First-principles data

* CrSi2 [P6422]: PBE mean atomic volume 12 Å³/atom; vs experiment: volume 12.02 Å³/atom (diffraction)
* Li5AgCl6 [P-3m1]: PBEsol mean atomic volume 17 Å³/atom